LAK gives MnPSe3 [R-3, #148] (remark: in its own antiferromagnetic order) a magnetization M of 0.00 Bohr magnetons per atom. BEEF-vdW gives hexagonal close-packed Lu a magnetization M of 0.00 Bohr magnetons per atom. revPBE gives Fe2SiO4 [Pnma, #62] (remark: in its own antiferromagnetic order) a magnetization M of 0.00 Bohr magnetons per atom. r2SCAN gives B19 TiPt [Pmma] (remark: in its own antiferromagnetic order) a magnetization M of 0.00 Bohr magnetons per atom. BEEF-vdW gives wolframite WNiO4 (remark: in its own antiferromagnetic order) a magnetization M of 0.00 Bohr magnetons per atom. HSE06+D3 gives monoclinic CuF2 (remark: in its own antiferromagnetic order) a magnetization M of 0.00 Bohr magnetons per atom. r2SCANh gives KYbSiS4 [P21] (remark: in its own antiferromagnetic order) a magnetization M of 0.00 Bohr magnetons per atom. r2SCAN+rVV10 gives Tl2Ba2CaCu2O8 [I4/mmm] (remark: in its own antiferromagnetic order) a magnetization M of 0.00 Bohr magnetons per atom. MS2 predicts that UB4 [P4/mbm, #127] (remark: in its own antiferromagnetic order) has a magnetization M of 0.00 Bohr magnetons per atom. PBE gives tetragonal Mn2Sb [P4/nmm, #129] a magnetization M of 0.45 Bohr magnetons per atom. In experiments on it, the saturation moment per atom is 0.627 μB (0 K, absolute saturation). BLYP gives C15 ZrCo2 [Fd-3m] a magnetization M of 0.10 Bohr magnetons per atom. PBE+D3 predicts that Ni2In-type GaPtMn (remark: in its own antiferromagnetic order) has a magnetization M of 0.00 Bohr magnetons per atom. In the lab, it shows a saturation moment per atom of 1.1 μB (single crystal, 2 K, SQUID-VSM magnetometry).